formula  space group  system  method  remark  result  expt.
Zn3HgS3Se  R3m  -  r2SCAN  -  wavenumber of the lowest-lying optical phonon at the Brillouin zone centre (negative if imaginary) 44.09 cm^-1; c-axis lattice thermal conductivity at 300 K 3.950 W/(m·K)  -
InSbGeTe4  R3m  -  rev-vdW-DF2  doubtful: the gap is so narrow that the bands may be crossed or inverted  computed band gap 0.11 eV  -
CuInSe2  R-3m  -  optPBE-vdW  without LO-TO splitting  maximum zone-center phonon frequency (no LO-TO splitting) 295 cm^-1  CuInSe2 (I-42d): highest zone-centre phonon 212 cm⁻¹ (unpolarised far-infrared reflectivity)
BaMgSiSn2  I-4m2  on the lattice of BaMgGaSn2  r2SCAN  -  average nearest-neighbour interatomic distance 3.032 Å; avg. NN distance at the Si site (4 neighbors) 2.865 Å  -
La6AsP3Se2  C2  +1.6% biaxial strain in the (100) plane  rev-vdW-DF2  -  DOS within ~0.4 eV of EF 0.370 states/eV per atom  -
Cu2CaSrAs2  P-3m1  -  PBEsol  -  cell volume per atom 20.4 Å³/atom  -
Sc3Ga  I4/mmm  -  AM05  -  cell volume per atom 20.4 Å³/atom  -
Sc2CdO  R3m  -  PBEsol  -  resistivity–mean free path product in the basal plane 13.61 10⁻¹⁶ Ω m²; bulk resistivity × MFP, c direction 34.42 10⁻¹⁶ Ω m²  -
NaIn3P2Te2  P-4m2  -  v2-sregTM  -  reciprocal of the direction-averaged inverse hole effective mass 0.913 mₑ  -
CdNi4Yb  F-43m  -  SevenNet-0 (machine-learned potential)  -  wavenumber of the lowest-lying optical phonon at the Brillouin zone centre (negative if imaginary) 92.60 cm^-1  -
AlScZnSSe3  P1  -  r2SCANh  -  computed band gap 3.10 eV  -
AlRuSr2O6  Fm-3m  +1.5% biaxial (001) strain at constant perpendicular cell length  r2SCAN  not the ground state; without LO-TO splitting  maximum zone-center phonon frequency (no LO-TO splitting) 787 cm^-1  -